| crystal | space group | theory | volume [Å³/atom] | experiment |
|---|---|---|---|---|
| Tb7RhBr12 | R-3 | HSE06 | 33 | - |
| Sc2ZrN3 | P-3m1 | r²SCAN | 12 | - |
| LiY2Ti2O5S2 | Immm | r²SCAN | 14 | volume 13.95 Å³/atom (diffraction) |
| Nb₂As₃ | C2/m | r²SCAN | 19 | - |
| Sr₇Mn₄O₁₃ | P2₁/c | r2SCAN+U | 14 | - |
| Sr₂PtGe₂ | Immm | r²SCAN | 25 | - |
| LuBiSe2 | R-3m | r2SCAN+rVV10 | 29 | - |
| Sr₂VO₄ | I4/mmm | r²SCAN | 13 | - |
| Ti₂PTe₂ | R3̄m | optB86b-vdW | 22 | - |
| FeSi-type OsSi | - | HSE06 | 13 | volume 13.22 Å³/atom (diffraction) |
| BaTiOF₄ | Pbcm | HSE06 | 14 | volume 14.02 Å³/atom (diffraction) |
| Cs₂HgSbBr₆ | Fm3̄m | r2SCAN+rVV10 | 37 | - |
| Sc₂OsPb | P4/mmm | r2SCAN+rVV10 | 20 | - |
| LaFeSi | P4/nmm | r²SCAN | 21 | - |
| UZrC₂ | R3̄m | r²SCAN | 14 | - |
| K₃Cu₃P₂ | R3̄m | r²SCAN | 23 | volume 23.53 Å³/atom (diffraction) |
| Ti₂PdC | P6₃/mmc | r²SCAN | 13 | - |
| Sr₂Si | Pnma | HSE06+D3 | 31 | volume 33.35 Å³/atom (diffraction) |
| Ag₂InGaO₄ | P3̄m1 | r²SCAN | 13 | - |
| YAB (YAl3(BO3)4) | R32 | r2SCAN+rVV10 | 9 | volume 9.02 Å³/atom (diffraction) |
| NiVO₄ | C2/m | r2SCAN+U | 11 | - |
| PtSnTe | P2₁3 | r²SCAN | 23 | - |
| AlSiTe₃ | P3̄1m | vdW-DF-cx | 29 | - |
| Ag₂HgGeSe₄ | I4̄2m | r²SCAN | 27 | - |
| Ba₅Cr₅O₁₄ | P3̄m1 | r²SCAN | 14 | - |
| Tb3MoB7 | Cmcm | r²SCAN | 12 | - |
| CuCdAlTe₃ | C222₁ | HSE06 | 30 | - |
| RbBS₂ | R3̄c | r²SCAN | 28 | volume 26.48 Å³/atom (diffraction) |
| Co₇ZnN₂ | Fm3̄m | r²SCAN | 10 | - |
| Sc2Zr3N4 | P-3m1 | r²SCAN | 13 | - |
| Cr4GeSe8 | F-43m | r²SCAN | 22 | - |
| K₃Tl₄Te₄ | Immm | PBEsol | 36 | - |